With r²SCAN, we obtain for Y6Mg23As (space group Fm-3m) an imaginary dielectric function ε2 (interband only) at 0.5 eV of 83, an imaginary dielectric function ε2 (interband only) at 0.75 eV of 80, an imaginary dielectric function ε2 (interband only) at 1 eV of 57, an imaginary dielectric function ε2 (interband only) at 1.25 eV of 41, an imaginary dielectric function ε2 (interband only) at 1.5 eV of 24 and an imaginary dielectric function ε2 (interband only) at 2 eV of 22.
With r²SCAN, we obtain for Ca4Ag2O (space group #139) a bare conduction-electron plasma energy Ep of 3.10 eV, an unscreened plasma energy (minimum over polarisation directions) of 1.51 eV, a position of the lowest plasmon resonance of 2.78 eV, an optical transparency window width ΔE above the plasmon of 0.00 eV, a negative of the ratio of the real to the imaginary part of the permittivity at 633 nm of 1.0 and a solar absorptance of an opaque sample of 39 %.
With r²SCAN+rVV10, we obtain for K2TlYCl6 (space group P21/c) a formation energy of -2.27 eV per atom.
With r²SCAN+rVV10, we obtain for Ba4Se3S (space group R-3m) a bulk/shear modulus ratio of 1.73, a longitudinal wave velocity of 3.93 km/s, a transverse acoustic velocity of 2.24 km/s, a Debye-averaged speed of sound of 2.49 km/s, a TD of 226 K and an amorphous limit of the lattice thermal conductivity of 0.44 W/(m·K).
With r²SCAN+U, we obtain for SnWF6 (space group C2/c) an electron effective mass m* of 6.20 mₑ.
Calculations on AgPd2F11 (space group #72) with r²SCAN+rVV10 yield an electric field gradient (EFG) Vzz at silver nuclei of -15.2 ×10²¹ V/m² and an asymmetry parameter η of the Ag EFG tensor of 0.50.
With r²SCAN, we obtain for LiAlCr4S8 (space group #216) a molecular-field ordering temperature of 176 K, a TCW of 142 K, a width of the magnon spectrum of 43 meV and a maximum spin-wave velocity of 2.2 km/s.
With HSE, we obtain for Rb2NaGaBi2 (space group #72) a calculated Eg of 0.71 eV.
With r²SCAN, we obtain for Lu2Ni3B6 (space group #65) a calculated Eg of 0.00 eV.
Calculations on FeTiWO6 (space group P42nm) with r²SCAN+U yield an electron effective mass m* of 2.00 mₑ.
With r²SCAN, we obtain for Pb2TmSbO6 (space group #148) a DOS effective mass md* of the conduction band of 0.91 mₑ, a conduction-band effective DOS at room temperature of 2.2e+19 cm^-3, a ΔE to next CB of 1.19 eV, an effective mass of a hole (m*h) of 1.2 mₑ, an effective hole mass for density of states calculations of 3.2 mₑ and a 300 K effective density of valence-band states NV of 1.4e+20 cm^-3.
Calculations on PbPuO4 (space group #57) with r²SCAN yield an E_hull of 20 meV/atom, a cohesive energy Ec of 5.16 eV per atom, a density of 9.61 g/cm³ and a formation energy with SOC of -2.267 eV per atom.
Calculations on Nb3Cr8Al (space group #156) with r²SCAN yield a bulk modulus of elasticity of 230 GPa.
Calculations on La6As5 (space group #12) with r²SCAN+rVV10 yield a bulk elastic modulus of 58 GPa.
With r²SCAN, we obtain for Rb2Zn2O3 (space group #12) an unsigned quadrupole coupling constant (QCC) of Zn of 18.8 MHz and a frequency of the uppermost Zn NQR line of 5.46 MHz.
Calculations on MnSn3S6 (space group #11) with r²SCAN yield an occupied S 3p band center relative to the valence band maximum of -3.02 eV.
With r²SCAN, we obtain for BaCu4Zn9 (space group #140) a reflectivity (450 nm) of 60 %, a reflectivity (550 nm) of 62 %, a reflectivity (633 nm) of 61 % and a reflectivity (650 nm) of 62 %.
With r²SCAN, we obtain for Ca3Ni2Zn9 (space group #71) a density of electronic states at εF of 0.44 per eV per atom.
With r²SCAN, we obtain for CaCo2GeC (space group Cmcm) an occupation n_3d per Co atom of 7.9, a band center ε_3d − EF of occupied Co states of -2.06 eV, an occupation n_4s per Ge atom of 1.5, a band center ε_4s − EF of occupied Ge states of -9.26 eV, an occupation n_4p per Ge atom of 3.3 and a band center ε_4p − EF of occupied Ge states of -3.35 eV.
Calculations on BaZnOSe (space group #156) with r²SCAN yield a me* in the ab plane of 0.17 mₑ and an effective mass of electrons along the crystallographic c axis of 0.57 mₑ.
Calculations on ZrPdGa (space group P-6m2) with r²SCAN yield a bare conduction-electron plasma energy Ep of 4.54 eV, an unscreened plasma energy (minimum over polarisation directions) of 3.17 eV, a position of the lowest plasmon resonance of 12.99 eV, a solar absorptance of an opaque sample of 43 %, a visible light transmittance of a 10 nm film of 27 % and a hyperbolic window width of 0.00 eV.
Calculations on Mg6Rh2Ag (space group #164) with r²SCAN (remark: metallic, and in good metals electrons carry most of the heat) yield a bulk/shear modulus ratio of 2.87, a longitudinal wave velocity of 4.79 km/s, a transverse acoustic velocity of 2.34 km/s, a Debye-averaged speed of sound of 2.63 km/s, a TD of 303 K and an amorphous limit of the lattice thermal conductivity of 0.79 W/(m·K).
With r²SCAN, we obtain for LaMg4Ni (space group #51) a stiffness matrix element C11 of 54.2 GPa, a stiffness matrix element C12 of 48.7 GPa, a stiffness matrix element C13 of 34.9 GPa, a stiffness matrix element C22 of 55.4 GPa, a stiffness matrix element C23 of 38.4 GPa and a stiffness matrix element C33 of 71.5 GPa.
Calculations on HfNI (space group #166) with r²SCAN+rVV10 yield a minimum hafnium–nitrogen bond distance d_min of 2.13 angstrom and a minimum hafnium–iodine bond distance d_min of 3.06 angstrom.
With r²SCAN+U shifted to the HSE06 gap, we obtain for VP4O12 (space group Pbcn) a static refractive index n(0) of 1.67, a clamped-ion dielectric permittivity ε(∞) of 2.78, a RI at 589 nm of 1.70, an optical anisotropy Δn in the long-wavelength limit of 0.089, a refractive-index anisotropy at 589 nm of 0.107 and an Abbe number of 22.
With r²SCAN, we obtain for Sc2O (space group #164) a shear modulus of 75.1 GPa, an elastic modulus (E) of 184 GPa, a Poisson ratio of 0.22, a density of 3.81 g/cm³, a bulk modulus of elasticity of 112 GPa and a universal anisotropy index A^U of 0.39.
With r²SCAN, we obtain for CoPt4 (space group #87) an imaginary dielectric function ε2 (interband only) at 0.5 eV of 112, an imaginary dielectric function ε2 (interband only) at 0.75 eV of 73, an imaginary dielectric function ε2 (interband only) at 1 eV of 65, an imaginary dielectric function ε2 (interband only) at 1.25 eV of 53, an imaginary dielectric function ε2 (interband only) at 1.5 eV of 43 and an imaginary dielectric function ε2 (interband only) at 2 eV of 29.
With r²SCAN+rVV10, we obtain for Ba2ZnAs2 (space group #72) a V/N of 30.2 A^3/atom. When it is measured, the volume is 30.14 Å³/atom (200 K, diffraction).
Calculations on Cs2SrNpO6 (space group #225) with r²SCAN yield a minimum neptunium–oxygen bond distance d_min of 1.99 angstrom, a minimum strontium–oxygen bond distance d_min of 2.53 angstrom and a minimum cesium–oxygen bond distance d_min of 3.21 angstrom.
Calculations on TiW5 (space group #65) with r²SCAN yield an electronic density of states N(EF) with SO coupling of 0.47 per eV per atom and an atomization energy per atom with SOC of 7.14 eV per atom.
With r²SCAN, we obtain for SrPd4Cu2Ga (space group #166) an electric field gradient (EFG) Vzz at strontium nuclei of -8.08 ×10²¹ V/m², an asymmetry parameter η of the Sr EFG tensor of 0.00, an unsigned quadrupole coupling constant (QCC) of Sr of 59.6 MHz, a frequency of the uppermost Sr NQR line of 9.93 MHz, an electric field gradient (EFG) Vzz at copper nuclei of 2.02 ×10²¹ V/m² and an asymmetry parameter η of the Cu EFG tensor of 0.00.
With r²SCAN+rVV10, we obtain for Rb3La2NpS6 (space group #12) an energy offset ΔE to the next same-spin valence band of 0.00 eV.